First-principles data

Mo4Si10V (I4/mmm), antimony substitutional on silicon (site 5 of 5), Sb doping level: 5%
functional: TM
electronic DOS in a window of about ±0.4 eV centered on the Fermi energy: 0.185 states/eV per atom

Pt2Te3 (R-3m), tin substitutional on platinum (next to 6 Te), 1 in every 16 substituted
functional: DFT (LDA)
electronic DOS in a window of about ±0.4 eV centered on the Fermi energy: 0.365 states/eV per atom

GaMg2N4Sb (Pmn2_1), mercury substitutional on gallium, 1 in every 4 substituted
functional: DFT (r2SCAN)
energy of substitution: 5.0 eV

GaMgNO (1 0 0) surface (Pca2_1), film thickness 5.6 Å
functional: DFT-PBEsol
surface formation energy: 1.5 J/m^2

scheelite-type LuO4V (1 0 1) surface, film thickness 4.5 Å
functional: HISS
calculated min. direct gap: 6.095 eV
experiment: bulk LuO4V (I41/amd): band gap = 3.76 eV (optical absorption)

CeCl6Cs2 (P-3m1)
functional: MACE-MPA-0+D3(BJ) (machine-learned potential)
mean atomic volume: 33 Å3/atom
experiment: volume = 32.48 Å³/atom (diffraction)

AuSn3 (C2), neutral tin antisite on the gold site, supercell size: 32 atoms
functional: optPBE-vdW
electronic DOS in a window of about ±0.4 eV centered on the Fermi energy: 0.461 states/eV per atom

FeMo2Ta3 (P4/mmm)
functional: TM
remark: doubtful: it includes the strain energy of another functional's geometry
E_f: -0.2 eV per atom

ordered Cd0.5Zn0.5O (P2), yttrium substitutional on zinc (site 2 of 2), 1 in every 6 substituted
functional: DFT (r2SCAN)
calculated largest Eg near the Fermi energy: 0.505 eV
calculated occupied-unoccupied gap: 0.000 eV

CaPPt (1 1 0) surface (Pmc2_1), film thickness 11.5 Å
functional: hybrid DFT (HSE06)
remark: doubtful: it includes the strain energy of another functional's geometry
surface formation energy: 1.4 J/m^2

S5SeTaW2 (Cm), phosphorus substitutional on sulfur (site 3 of 3), P doping level: 20%
functional: r2SCAN+D3(BJ)
unit-cell parameter a: 5.649 Å
length of lattice vector b: 9.819 Å
cell length c: 6.285 Å
average bond length at the dopant site (3 nearest neighbors): 2.419 Å
relative change in volume per atom: -1.321 %

Ti5Au2Al (I4/mmm), (100) surface, 6.0 Å film
functional: DFT (r2SCAN)
calculated VBM–CBM gap: 0.0 eV